First-principles data

formula, symmetry, system, method, remark, result, measured
TaNbC, P3m1, "(11-20) surface, 4.7 Å film", PBEsol, -, average nearest-neighbor distance 2.091 Å; film thickness t from the outermost nuclear positions 2.971 Å; smallest interatomic separation 2.059 Å, -
Sn2SSe3, #6, "nanosheet, 3 ML", r2SCAN+D3(BJ), doubtful, electron affinity (EA) 5.4 eV, -
scandium aluminum nitride ScAlN2, #156, "(11-20) surface, slab thickness = 6.7 Å", PBEsol, -, average nearest-neighbor distance 1.888 Å; film thickness t from the outermost nuclear positions 5.220 Å; smallest interatomic separation 1.814 Å, -
MoWSSe3, #156, "Nb(W) defect (next to 6 Se), 16.7% Nb-doped", PBE+D3(BJ), -, computed maximum bandgap in the neighbourhood of the Fermi energy 0.503 eV; computed energy of the lowest unoccupied state relative to the highest occupied state 0.000 eV, -
LiMnO2, Fddd, -, WC, -, maximum local spin moment 3.472 Bohr magnetons, "LiMnO2 (Pmmn): ordered moment 3.69 μB (for Mn, 11 K, neutron powder diffraction)"
TiOBr (titanium oxybromide), #59, "nanosheet, 2 ML", LDA, -, electron work function 5.1 eV, -
InTe (indium monotelluride), #160, -, PBE+D3, -, computed energy gap 0.2 eV, "InTe (tetragonal TlSe-type, I4/mcm): band gap 0.4 eV (77 K, scanning tunnelling spectroscopy)"
B2 CoHf(1 1 0) slab, -, slab thickness = 6.6 Å, PBEsol, doubtful, magnetic moment 0.0 μB/atom, -